{"formula": "niobium tin carbide MAX phase", "xc": "r²SCAN+D3", "a-axis lattice constant [angstrom]": 3.247, "c-axis lattice parameter [angstrom]": 13.735, "observed": "a = 3.245, c = 13.77 Å (hexagonal H-phase (Cr2AlC type, MAX phase), ceramic, powder X-ray diffraction)"}